Computed values

orthorhombic Ti-Nb compound TiNb₂ in #63
functional: PET-MAD-S 1.6 (machine-learned potential)
average volume per atom: 17.8 Å3/atom

Ta2CN in P3m1
functional: DFT (LDA)
density of electronic states g(E) within roughly 0.2 eV on either side of the Fermi level: 0.599 states/eV per atom
mean magnitude of the group velocity on the Fermi surface: 3.443 10⁵ m/s

hexagonal Y-Rh compound YRh in #194
functional: DFT (LDA)
average volume per atom: 21.0 Å3/atom
measured: YRh (Pm-3m): volume 19.77 Å³/atom (diffraction)

tetragonal Sr-Ba-Ga compound Sr₂BaGa in #99
functional: SevenNet-0 (machine-learned potential)
formation energy: -0.22 eV per atom

Na2SnGeCl6 in R3
functional: BLYP
calculated band gap: 3.75 eV

tetragonal Ti-Mn-Fe compound Ti₃Mn₂Fe in #123, (001) in-plane biaxial strain of -3%
functional: DFT (PBEsol)
average volume per atom: 12.1 Å3/atom

cubic Sn₃PbTe₄ (tin lead telluride) in #221
functional: r2SCAN+rVV10
formation energy: -0.33 eV per atom

monoclinic Cu₄Ca₂SeS₃ in #8
functional: SevenNet-l3i5+D3(BJ) (machine-learned potential)
formation energy: -0.98 eV per atom

trigonal YSn₂N₃ (yttrium tin nitride) in #164
functional: hybrid DFT (HSE06)
calculated band gap: 0.00 eV

tetragonal Cs-Cd-Bi compound CsCdBi in #129
functional: DFT (PBEsol)
remark: without LO-TO splitting
ω_max(Γ): 121 cm^-1

tetragonal VW₃GeSi₇ in #99
functional: vdW-DF3-opt2
formation energy: -0.31 eV per atom

Ca2AgSb in Fm-3m
functional: DFT (LDA)
formation energy: -0.74 eV per atom

orthorhombic ScLuSe₂BrCl in #25
functional: SevenNet-l3i5+D3(BJ) (machine-learned potential)
average volume per atom: 26.5 Å3/atom

triclinic AlInCu₂Se₃S in #1
functional: HISS
longitudinal acoustic velocity (polycrystalline average): 4.612 km s⁻¹
S-wave velocity of the polycrystalline material: 2.415 km s⁻¹
Debye temperature ΘD from the average sound velocity: 285.9 K

trigonal LaYCu₂S₄ (lanthanum yttrium copper sulfide) in #164, (112̄0) in-plane biaxial strain of +1.5%
functional: WC
average volume per atom: 27.2 Å3/atom

triclinic PbAuAsO₄ in #2
functional: hybrid DFT (HSE06)
electron band mass: 0.65 mₑ

tetragonal Ag-Pd-Al compound AgPd₅Al₄ in #123
functional: DFT (PBEsol)
lowest Γ-point phonon frequency excluding acoustic modes (imaginary reported as negative): 61.55 cm^-1
phonon-induced electrical resistivity parallel to the basal plane at 300 K: 7.554 μΩ cm
phonon-limited resistivity along the c axis at 300 K: 8.561 μΩ cm
electron-phonon coupling parameter: 0.344
electron mean free path at 300 K: 15.37 nm

triclinic SnC₂N₂Te₂ in #2
functional: rVV10
bulk modulus: 16 GPa

ZnGa2Se2 in R-3m
functional: DFT (LDA)
remark: doubtful: the gap is so narrow that the bands may be inverted
electron band mass: 0.21 mₑ

hexagonal V₄C₂AsSe in #187
functional: DFT (PBEsol)
density of electronic states g(E) within roughly 0.2 eV on either side of the Fermi level: 0.676 states/eV per atom
Voigt–Reuss–Hill shear modulus: 117.3 GPa
VRH Young's modulus: 296.6 GPa
stiffness matrix element C11: 347.4 GPa
stiffness matrix element C12: 104.7 GPa
stiffness matrix element C13: 162.9 GPa

orthorhombic Pt-Pd-Co compound PtPdCo₂ in #65
functional: DFT (LDA)
net spin moment: 1.09 μ_B/atom

B19 nickel titanium in #51
functional: TPSS
remark: doubtful: it relaxed to a cell whose proportions differ from the given one's by over 8%
average volume per atom: 13.1 Å3/atom
measured: TiNi (P21/m): volume 13.69 Å³/atom (diffraction)

rhombohedral Al₂In₂PSb₃ in #160
functional: MVS
calculated Eg^dir: 0.397 eV

trigonal Pt₃Ge₂ (platinum germanide) in #164, using the Rh₃Ge₂ cell parameters
functional: DFT (PBEsol)
density of electronic states g(E) within roughly 0.2 eV on either side of the Fermi level: 0.639 states/eV per atom
polarization-averaged intraband plasma energy: 5.733 eV
Drude plasma frequency for light polarized in the basal plane: 5.691 eV
free-carrier plasma energy in the c direction: 5.815 eV
bulk resistivity × MFP, directional mean: 8.763 10⁻¹⁶ Ω m²
basal-plane resistivity scaling figure of merit (ρ0λ): 8.815 10⁻¹⁶ Ω m²

ZrIrPtZn in I-4m2
functional: PET-OMat-S (machine-learned potential)
formation energy: -0.79 eV per atom

BaMnZnF6 in P312
functional: DFT (r2SCAN)
electron band mass: 0.53 mₑ

RuRhGa2 in P4/mmm
functional: hybrid DFT (HSE06)
Debye temperature ΘD from the average sound velocity: 450.5 K

tetragonal CsNaPdH₂ (cesium sodium palladium hydride) in #107, (001) in-plane biaxial strain of -1.5%
functional: DFT (r2SCAN)
remark: without LO-TO splitting
ω_max(Γ): 1755 cm^-1

monoclinic ZnCu₂GeTe₃S in #8, +3.6% uniaxial deformation along [010], cell otherwise fixed
functional: DFT (PBEsol)
calculated band gap: 0.00 eV

monoclinic Sn₂SrCs₂Se₂S₂ in #12
functional: PET-MAD-S 1.6 (machine-learned potential)
average volume per atom: 33.9 Å3/atom

rhombohedral GaAlN₂ (gallium aluminum nitride) in #166
functional: DFT (PBEsol)
calculated Eg^dir: 2.827 eV

trigonal HfZrSnC (hafnium zirconium tin carbide) in #164
functional: hybrid DFT (HSE06)
stiffness matrix element C33: 263.9 GPa
stiffness matrix element C44: 106.5 GPa
VRH Poisson's ratio: 0.229
longitudinal acoustic velocity (polycrystalline average): 5.354 km s⁻¹
S-wave velocity of the polycrystalline material: 3.173 km s⁻¹
Debye temperature ΘD from the average sound velocity: 402.3 K